CrTiTaN3 (P-3m1)
functional: DFT-PBEsol
magnetic moment: 0.33 μB/atom

ferric oxide (Fe2O3) (R-3c), +1.5% isotropic strain within the (10-10) plane
functional: WC
magnetic moment: 0.40 μB/atom
experiment: unstrained Fe2O3 (γ, defect spinel, Fd-3m): saturation moment per atom = 0.472 μB (4.2 K)

Li2CoMn3O8 (R3m)
functional: HSEsol
magnetic moment: 0.43 μB/atom

FeCl2 (C2/m), on the lattice of MnCl2
functional: rev-vdW-DF2
magnetic moment: 0.00 μB/atom
experiment: unstrained FeCl2 (R-3m): saturation moment per atom = 1.467 μB (single crystal, in a saturating field, 4.2 K, saturation magnetisation above the metamagnetic transition)

Mn6AlSi (Pm-3)
functional: DFT-r2SCAN
remark: doubtful
magnetic moment: 1.10 μB/atom

KLaRu2O6 (P4/mmm), sheared by +6.75% between the [100] and [001] axes
functional: SCAN
remark: doubtful
magnetic moment: 0.00 μB/atom

Sr2RuSnO6 (C2/m), +3% uniaxial strain parallel to [001]
functional: DFT-PBE
magnetic moment: 0.20 μB/atom

α-NaVO2, +3% isotropic strain within the (001) plane
functional: DFT-r2SCAN
remark: not the ground state
magnetic moment: 0.50 μB/atom

vanadyl molybdate (VMoO5), free-standing 2D crystal, uniaxial strain εyy = +1%, y in-plane and ⊥ shortest lattice vector
functional: DFT-PBEsol
remark: doubtful
magnetic moment: 0.08 μB/atom

Heusler MnPd2Ge (Fm-3m)
functional: DFT-PBEsol
magnetic moment: 1.00 μB/atom
experiment: saturation moment per atom = 0.8 μB (L2_1, additional phase present)

CaMn6O8 (Fm-3m)
functional: DFT-r2SCAN
magnetic moment: 1.73 μB/atom

hcp Co (P63/mmc)
functional: DFT-PBE
magnetic moment: 1.60 μB/atom
experiment: saturation moment per atom = 1.7 μB (hcp)